Calculated properties

Calculations on germanium dioxide (GeO<sub>2</sub>) (I4/m) with r²SCAN yield a lowest optical phonon frequency at Γ (imaginary shown as negative) of 142.3 cm⁻¹, an orientation-averaged phonon thermal conductivity at 300 K of 27.07 W/mK, an in-plane (⊥ c) lattice thermal conductivity at 300 K of 18.73 W/mK, a lattice thermal conductivity κ<sub>L</sub> along c at 300 K of 43.75 W/mK and an orientation-averaged phonon thermal conductivity at 300 K for isotopically pure material of 27.92 W/mK. Measurements on GeO2 (P42/mnm) find a thermal conductivity of 52.9 W/(m K) (film, 1100 nm, along c, 300 K, time-domain thermoreflectance).
With r²SCAN, we obtain for Ba<sub>2</sub>P (Fm-3m) an atomic volume of 37.8 Å³ per atom.
With GGA-PBEsol, we obtain for Ba<sub>6</sub>Se<sub>3</sub>TeS<sub>2</sub> (C2/m) (under biaxial strain of -3% in the (001) plane, other dimensions fixed) (remark: without LO-TO splitting) a highest-frequency Γ mode without LO–TO splitting of 204 cm⁻¹.
With r²SCAN, we obtain for ZrV<sub>4</sub>Mo (F-43m) (remark: without LO-TO splitting) a highest-frequency Γ mode without LO–TO splitting of 332 cm⁻¹.
With BEEF-vdW, we obtain for BiSbV2O8 (P2) (+1.5% biaxial strain in the (100) plane) an atomic volume of 18.3 Å³ per atom.
Calculations on BaMgO<sub>2</sub> (P4/nmm) with GGA-PBEsol (remark: without LO-TO splitting) yield a highest-frequency Γ mode without LO–TO splitting of 546 cm⁻¹.
Calculations on pyrochlore scandium disilicate with AM05 (remark: without LO-TO splitting) yield a highest-frequency Γ mode without LO–TO splitting of 858 cm⁻¹.
Calculations on Ta<sub>3</sub>As (Pm-3n) with MACE-MPA-0 (machine-learned potential) (remark: without LO-TO splitting) yield a highest-frequency Γ mode without LO–TO splitting of 195 cm⁻¹.